First-principles data

When TiCuSn in No. 186 is calculated with r²SCAN, the E_form is -0.24 eV per atom. We ran VASP (PBEsol with hybrid band edges) on CuGaSe2–CuInSe2 alloy (10% CuInSe2) doped with Zn to 10^15 cm⁻³, grown at 580 °C, anion share 1, copper share 0.8 and a hydrogen partial pressure of 10^0 bar, with a post-growth anneal at 350 °C and found that its log₁₀(p/cm⁻³) is 17.95, its log₁₀ of the concentration of compensating charges in cm⁻³ is 20.03 and its chemical potential excess over saturation is -1.16 eV. We ran our DFT code (PBEsol) on HfO2: monoclinic HfO2 with 2 Al and 2 H added, and 2 Hf and 1 O removed, in charge state +2, structure 479ea7 and found that its energy relative to the starting structure is 0.27 eV. We ran HSE on double perovskite Ba2MgTeO6 and found that its calculated smallest valence-to-conduction band separation at the same k-point is 3.94 eV. We ran HSE on Li2TiTeO6 in No. 34 and found that its calculated electronic band gap is 4.23 eV. As measured, it has a band gap of 3.67 eV. We ran r²SCAN on HfSi2PoO8 in I-4m2 and found that its atomic volume is 11.6 Å3/atom. When LiCuO2 in Cmme is calculated with DD-r2SCANH with spin-orbit coupling, the offset of the lowest direct gap above the band gap computed with DD-r²SCANH is 0.48 eV. When NaSrAlTeO6 in No. 82 is calculated with r²SCAN, the E_form is -2.29 eV per atom. We ran our DFT code (PBEsol) on In2O3: In2O3 with 1 N, 2 O and 1 H added, structure 29b7a3 and found that its energy relative to the starting structure is -0.91 eV. We ran r²SCAN on PtSiS in P213 and found that its net magnetization is 0.00 Bohr magnetons per atom. We ran r²SCAN on TmCuPb in F-43m and found that its density is 10.89 g/cm^3, its energy relative to competing phases is -101 meV/atom and its density of states at the Fermi level is 0.13 per eV per atom. When the (331) surface of RbPd2 in No. 227 is calculated with r2SCAN+rVV10, the surface energy γ is 0.86 J/m^2. When Li2P2S6 in No. 12 is calculated with HSE, the calculated electronic band gap is 2.84 eV. When Na3BaLaO4 in No. 11 is calculated with r²SCAN, the atomic volume is 17.0 Å3/atom. When TbOs2Si2 in No. 139 is calculated with r²SCAN, the density is 11.85 g/cm^3, the energy relative to competing phases is -118 meV/atom and the density of states at the Fermi level is 0.50 per eV per atom. We ran r2SCAN+D4 on the (2-1-12) surface of CdGe2I6 in P-31m and found that its surface energy γ is 0.17 J/m^2. When ReFe4Ir in Cmmm is calculated with r²SCAN, the E_form is -0.02 eV per atom. When GaAs, doped with 10^20.7 cm⁻³ Zn, grown at 1000 °C with anion share 0.48 is calculated with our DFT code (r2SCAN), the log₁₀(p/cm⁻³) is 20.70 and the decimal logarithm of the solubility in atoms per cubic centimetre is 20.75. We ran GGA-PBEsol on In2AsP under −2% strain and found that its mixing energy relative to the binary end members is 5.9 meV/atom. When Y2IrAu2 in I4/mmm is calculated with r2SCAN+rVV10, the calculated electronic band gap is 0.00 eV. We ran VASP (PBEsol with hybrid band edges) on niobium-doped WS2 with a dopant concentration of 10^20.5 cm⁻³, annealed at 425 °C after growth at 1100 °C, an anion share of 0.85 and a hydrogen partial pressure of 10^−3.5 bar (remark: hydrogen from H2 or its compound with the anion, whichever gives it the lower chemical potential) and found that its log₁₀(p/cm⁻³) is 20.50, its acceptor energy level is 0.186 eV and its chemical potential excess over saturation is -0.0255 eV. We ran HSE06, with the vacuum from r2SCAN+rVV10 on the (100) surface of LiNpO4 in No. 14 and found that its HSE06 E_vac − E_VBM at the most stable surface is 6.53 eV and its electron affinity (EA) from the HSE06 hybrid functional is 3.36 eV. We ran r2SCAN+rVV10 on the (20-1) surface of NbAs2 in No. 12 and found that its workfunction is 5.05 eV. We ran r²SCAN on the (011) surface of RuIr in No. 51 and found that its surface energy γ is 3.04 J/m^2. We ran VASP (PBEsol) on the 4H polytype of SiC containing 10^17.5 Al dopant atoms/cm³ after growth at 1200 °C in a 10^−1 bar hydrogen ambient with anion share 1 (remark: hydrogen from H2 or its compound with the anion, whichever gives it the lower chemical potential; an upper limit) and found that its log₁₀ of the concentration of compensating charges in cm⁻³ is 12. We ran our DFT code (LDA) on the (111) face of diamond strained by +3% with two-thirds of its sites occupied by fluorine and one-third by hydrogen and found that its grafting reaction energy is 0.616 eV per site, its E_vac − E_VBM is 6.78 eV and its electron affinity energy is 2.85 eV. When BaOs2Si2 in No. 139 is calculated with r²SCAN, the atomic volume is 20.5 Å3/atom. We ran a learned potential, which relaxed it where DFT didn't on BaZn2O3 in No. 36 and found that its MLIP-optimized volume is 14.83 Å3/atom, its formation energy E_f from a purely MLIP-based relaxation is -2.176 eV per atom and its E_hull (ML potential only, no DFT relaxation) is 13 meV/atom. When the (001) surface of LuSeF in No. 59 is calculated with r2SCAN+rVV10, the ionization potential is 5.15 eV. We ran r²SCAN on Na3WO4I in No. 186 and found that its E_form is -2.12 eV per atom. When the (011) surface of NaAuSn in Pnma is calculated with r²SCAN, the workfunction is 3.15 eV. When BaRu2B2 in No. 139 is calculated with r²SCAN, the net magnetization is 0.00 Bohr magnetons per atom.